Computed values

Calculations on B1 NbC with vdW-DF2 yield a volume of 11.9 Å³/atom. Experimentally, it has a volume of 11.16 Å³/atom (diffraction).

Calculations on Gd(NO3)(OH)2 [P21] with rev-vdW-DF2 yield a volume of 10.0 Å³/atom. When it is measured, the volume is 10.11 Å³/atom (296 K, diffraction).

With AM05, we obtain for Ni2LuB2C [I4/mmm] a bulk modulus of 207 GPa.

Calculations on Heusler Mn2VAl [Fm-3m] with vdW-DF2 yield a lattice constant a of 5.896 Å. When it is measured, a = 5.897 Å (L2_1 Heusler, polycrystal, 298 K, annealed, X-ray diffraction).

With PBE, we obtain for HgCr2S4 [Fd-3m] a formation energy of -0.58 eV/atom.

With HSE06, we obtain for rhombohedral InSe a lattice constant a of 4.043 Å and a lattice constant c of 27.361 Å. In experiments on InSe (R3m), a = 4 Å (rhombohedral, X-ray diffraction).

Calculations on ZnTmCsTe3 [Cmcm] with optB86b-vdW (remark: 4f levels left out) yield a calculated least direct gap of 1.32 eV.

With rVV10, we obtain for alpha-MoMnO4 [C2/m] a volume of 14.3 Å³/atom. Experiment gives it a volume of 14.23 Å³/atom (diffraction).

With LC-ωPBE, we obtain for WAg2O4 [Pnn2] (single point on the r2SCAN geometry) a calculated band gap of 8.29 eV. Experiment gives it an optical gap of 3.22 eV (at an unstated temperature, on a commercial sample).

With vdW-DF3-opt2, we obtain for L12 Rh3Ta a magnetic moment of 0.00 μB/atom.

With HSE06+D3, we obtain for In3Ru [P4_2/mnm] a calculated band gap of 0.44 eV.

With RPBE, we obtain for ilmenite-type TiNiO3 a highest phonon at Γ with LO-TO splitting of 678 cm⁻¹.